| Compound | Symmetry | Case | Theory | Remark | Result | experimental value |
|---|---|---|---|---|---|---|
| LaY | P3m1 | +0.75% shear strain between [1-100] and [11-20] | PBE | doubtful | mean carrier speed at the Fermi energy 2.223 10⁵ m/s | - |
| cubic AlP | - | +2.4% biaxial strain parallel to (110) | PET-MAD-S 1.6 (machine-learned potential) | - | lowest zone-centre optic mode frequency (negative when imaginary) 408.6 cm-1 | - |
| niobium tin oxide (NbSnO4) | Cmmm | 6 GPa | vdW-DF2 | - | DOS within ~0.2 eV of EF 0.291 states/eV per atom | - |
| KNaCl2 | P-3m1 | -0.75% biaxial strain in the (0001) plane | PBE | - | static dielectric constant κ 6 | - |
| Ge2LaO6Ta | P4/mmm | - | PBE | - | DOS within ~0.2 eV of EF 0.278 states/eV per atom | - |
| tin hafnium oxide (SnHf3O8) | C2/m | - | SevenNet-l3i5 (machine-learned potential) | - | enthalpy of formation -3.0 eV/atom | - |
| RuIr5 | C2/m | -2.4% uniaxial strain along [001] | rVV10 | - | DOS within ~0.2 eV of EF 0.839 states/eV per atom | - |
| aluminum nitride (AlN) | - | - | PBE | without LO-TO splitting | highest-frequency Γ mode without LO–TO splitting 706 cm-1 | AlN (F-43m): highest zone-centre phonon 646 cm⁻¹ (film, infrared spectroscopic ellipsometry) |
| Ir-Al compound IrAl | Pm-3m | cell parameters taken from NiAl | LDA | - | G_Hill 190.9 GPa; E_VRH 505.7 GPa; elastic tensor component C11 665.1 GPa; elastic tensor component C12 387.8 GPa; elastic tensor component C44 236.4 GPa | - |
| Rh-Ni-Cu-Al compound Rh2NiCu2Al5 | C2/m | +0.8% [010] uniaxial strain | SevenNet-0 (machine-learned potential) | - | strain energy 0.308 meV per atom; uniaxial stress (tension positive) 0.863 GPa | - |
| hcp Re | P63/mmc | -1.6% [1-100] uniaxial strain | EAM (force field) | - | strain energy 5.161 meV per atom; uniaxial stress (tension positive) -6.943 GPa | - |
| InAlO3 | R3c | - | PBE | - | volumetric mass density 5.981 g/cm^3; mean nearest-neighbor separation 1.950 Å; lattice parameter a 5.197 Å; cell parameter along the c axis 13.52 Å; average nearest-neighbor distance at the 6-coordinate Al site 1.960 Å | - |
| GaO4P | I-4 | - | HSE06 | - | calculated direct band gap 6.774 eV | GaO4P (P3121): band gap 7.1 eV |
| barium cobalt oxide (Ba2Co3O5) | Immm | - | PBE+U | - | enthalpy of formation -1.9 eV/atom | - |
| cadmium fluoride (CdF2) | - | 2D sheet, uniaxially strained by +0.8% along a shortest lattice vector | PBEsol | doubtful | mh* (harmonic average over directions) 1.905 m0 | - |
| HIRb2 | P4/mmm | 1 GPa | PBE0@PBE | - | calculated direct band gap 4.993 eV | - |
| manganese titanium tin oxide (Mn4TiSnO8) | I-4m2 | - | r²SCAN | - | total magnetic moment per atom 0.0 μB per atom | - |
| indium aluminum sulfide (InAlS3) | Cm | - | WC | doubtful: it includes the strain energy of another functional's geometry | enthalpy of formation -0.8 eV/atom | - |
| strontium copper nickel fluoride (SrCuNiF6) | P-31c | - | PBE+U | - | maximum local spin moment 1.840 μB | - |
| Al2GaP3 | Cc | -1.5% biaxial strain in the (001) plane | r2SCAN+D3(BJ) | - | calculated direct band gap 2.257 eV | - |
| hafnium zirconium titanium oxide (Hf2ZrTiO8) | R3m | - | PET-OMAD-S (machine-learned potential) | - | V/N 10 Å3/atom | - |
| V2SSe3 | P3m1 | +2% biaxial strain in the (0001) plane, other dimensions held | PBE+D3(BJ) | - | calculated band-gap energy 0.0 eV | - |
| HfZrN | Cmmm | - | PET-OMat-S (machine-learned potential) | - | enthalpy of formation -1.3 eV/atom | - |
| Sn2Ge2S4TeSe3 | - | sheet, +1.6% biaxial strain in its plane | HSE03 | - | work function 5.8 eV | - |
| zinc-blende GaSb | F-43m | - | PBE | - | enthalpy of formation -0.2 eV/atom | formation enthalpy -41.9 kJ/mol, or -0.217 eV per atom |
| GeO8SiSn2 | Immm | +2% biaxial strain parallel to (001) | MACE-MPA-0 (machine-learned potential) | - | strain energy 15.13 meV per atom; average in-plane normal stress (+ tensile, − compressive) 10.88 GPa | - |
| Al2PSb | R3m | +0.8% biaxial strain parallel to (0001) | PBE | without LO-TO splitting | highest-frequency Γ mode without LO–TO splitting 402 cm-1 | - |
| potassium bismuth zirconium oxide (KBiZr2O6) | P4/mmm | - | rSCAN | - | calculated band-gap energy 2.5 eV | - |
| zirconium vanadium carbide (ZrVC2) | R-3m | - | WC | - | V/N 11 Å3/atom | - |
| Pt | - | - | PBEsol | - | DOS within ~0.2 eV of EF 1.790 states/eV per atom; mean carrier speed at the Fermi energy 4.367 10⁵ m/s; G_Hill 66.02 GPa; E_VRH 184.1 GPa; elastic tensor component C11 358.3 GPa; elastic tensor component C12 255.7 GPa | shear modulus 59.7 GPa, Young's modulus 172 GPa (fcc), C11 348.7 GPa (single crystal, 300 K, inelastic X-ray scattering), C12 251 GPa (cubic, single crystal, 298 K) |
| Sb2Se2Te | - | 2D sheet, -1.6% equibiaxial in-plane strain | HSE06@PBE | doubtful | electron affinity 4.2 eV | - |
| scandium aluminum oxide (ScAlO3) | C2/m | -1% [010] uniaxial strain | rigid-ion Morse (force field) | - | V/N 10 Å3/atom | unstrained ScAlO3 (Pnma): volume 9.30 Å³/atom (293 K, diffraction) |